DFT results

When Sn3SiGe (Imm2) is calculated with DFT (PBEsol), the electronic density of states near the Fermi level (within about 0.4 eV) is 0.104 states/eV per atom and the mixing enthalpy with respect to Imm2 Sn3Si2 and Imm2 Sn3Ge2 is 1.873 meV per atom.
Measurements on TiAu (Pmma) find an ordered moment of 0.15 μB (orthorhombic Pmma, for Ti, neutron diffraction). We ran DFT (PBEsol) on B19 TiAu (Pmma) and found that its electronic density of states near the Fermi level (within about 0.4 eV) is 1.076 states/eV per atom, its near-EF spin polarization is 7.76 %, its VRH shear modulus G is 54.07 GPa, its Young's modulus (Voigt–Reuss–Hill average) is 144.9 GPa, its largest local spin magnetic moment μ_spin is 0.475 Bohr magnetons and its Hill-averaged Poisson ratio is 0.340.
When the neutral point defect V(In) in Au3In4 (I-43d, cubic) (28-atom supercell) is calculated with rMS-RPBEl (remark: doubtful), the electronic density of states near the Fermi level (within about 0.4 eV) is 0.317 states/eV per atom.
We ran N12 on CrGeO4 (I41md, tetragonal) and found that its electronic density of states near the Fermi level (within about 0.4 eV) is 0.208 states/eV per atom, its near-EF spin polarization is 99.26 % and its largest local spin magnetic moment μ_spin is 1.989 Bohr magnetons.
We ran r2SCAN+SOC on the neutral point defect As(i) in Ga4N2PAs (Cm, monoclinic) (32-atom supercell) and found that its electronic density of states near the Fermi level (within about 0.4 eV) is 0.154 states/eV per atom.
We ran DFT (PBEsol) on CaMgSi (P4/nmm, tetragonal) and found that its electronic density of states near the Fermi level (within about 0.4 eV) is 0.182 states/eV per atom.
We ran DFT (PBEsol) on the point defect Ga(Au) in Rh2AuIn (P4/mmm, tetragonal) (x_Ga = 25%) and found that its electronic density of states near the Fermi level (within about 0.4 eV) is 0.750 states/eV per atom.
We ran LAK on a neutral W vacancy in NbWGeSi3 (P4mm) (24-atom cell) and found that its electronic density of states near the Fermi level (within about 0.4 eV) is 0.283 states/eV per atom.
We ran rVV10 on the neutral point defect Se(S) in Hf3TaS2Se6 (P2/m, monoclinic) (36-atom supercell) and found that its electronic density of states near the Fermi level (within about 0.4 eV) is 0.319 states/eV per atom.
When the point defect Ta(Hf) in Hf4SiP (P4/mcc, tetragonal) (substitution level 1/16) is calculated with DFT (r2SCAN), the electronic density of states near the Fermi level (within about 0.4 eV) is 0.386 states/eV per atom.
When the point defect Fe(Ni) in Sc3NiZn2 (C2/m, monoclinic) (substitution level 1/4) is calculated with DFT (r2SCAN), the electronic density of states near the Fermi level (within about 0.4 eV) is 0.656 states/eV per atom.
When HfCo2Ga (P63/mmc, hexagonal) is calculated with DFT (PBEsol), the electronic density of states near the Fermi level (within about 0.4 eV) is 1.184 states/eV per atom, the VRH shear modulus G is 67.17 GPa, the Young's modulus (Voigt–Reuss–Hill average) is 179.5 GPa, the single-crystal elastic constant C11 is 279.3 GPa, the single-crystal elastic constant C12 is 146.0 GPa and the single-crystal elastic constant C13 is 133.7 GPa.
We ran BEEF-vdW on the point defect Cr(V) in V4PS8 (F-43m, cubic) (substitution level 1/8) and found that its electronic density of states near the Fermi level (within about 0.4 eV) is 0.528 states/eV per atom, its near-EF spin polarization is -2.18 %, its total spin magnetic moment of the cell is 4.202 Bohr magnetons and its largest local spin magnetic moment μ_spin is 0.837 Bohr magnetons.
When ZrTaNb4N6 (P3m1, trigonal) is calculated with r2SCAN+SOC, the electronic density of states near the Fermi level (within about 0.4 eV) is 0.236 states/eV per atom.
We ran SCAN+rVV10 on the neutral point defect V(Sn) in Mg5Sn2 (C2/c, monoclinic) (28-atom supercell) and found that its electronic density of states near the Fermi level (within about 0.4 eV) is 0.369 states/eV per atom.
When ZrTa2C3 (C2/c, monoclinic) is calculated with MVS, the electronic density of states near the Fermi level (within about 0.4 eV) is 0.261 states/eV per atom.
When the point defect Zn(W) in D019 WCo3 (P63/mmc, hexagonal) (x_Zn = 16.7%) is calculated with optB86b-vdW, the electronic density of states near the Fermi level (within about 0.4 eV) is 1.082 states/eV per atom, the total spin magnetic moment of the cell is 0.025 Bohr magnetons and the largest local spin magnetic moment μ_spin is 0.004 Bohr magnetons.
We ran hybrid DFT (HSE06) on the neutral point defect V(Mg) (site 4 of 5) in Mg15Si (P-6m2, hexagonal) (48-atom supercell) and found that its electronic density of states near the Fermi level (within about 0.4 eV) is 0.345 states/eV per atom.
We ran MS1 on the point defect Nb(Si) in Zr2Si (I4/mcm, tetragonal) (substitution level 1/8) and found that its electronic density of states near the Fermi level (within about 0.4 eV) is 0.713 states/eV per atom.
When the neutral point defect V(Te) (next to 3 La, 1 Sc and 2 Y) in La3Y2ScTe6 (C2/m, monoclinic) (36-atom supercell) is calculated with DFT (r2SCAN), the electronic density of states near the Fermi level (within about 0.4 eV) is 0.699 states/eV per atom.
When the point defect La(Y) (site 1 of 2) in Y3MoC3 (Cmcm, orthorhombic) (x_La = 8.33%) is calculated with r2SCAN+SOC, the electronic density of states near the Fermi level (within about 0.4 eV) is 0.388 states/eV per atom.
When Pd3PtGe2 (C2/c) is calculated with hybrid DFT (HSE06), the electronic density of states near the Fermi level (within about 0.4 eV) is 0.148 states/eV per atom.
When VFe8Pd3 (Pmmm, orthorhombic) is calculated with DFT (r2SCAN) (remark: doubtful), the electronic density of states near the Fermi level (within about 0.4 eV) is 0.809 states/eV per atom, the near-EF spin polarization is -69.40 % and the largest local spin magnetic moment μ_spin is 2.985 Bohr magnetons.
When PtNiAl2 (I-4m2, tetragonal) is calculated with r2SCAN+rVV10, the electronic density of states near the Fermi level (within about 0.4 eV) is 0.251 states/eV per atom.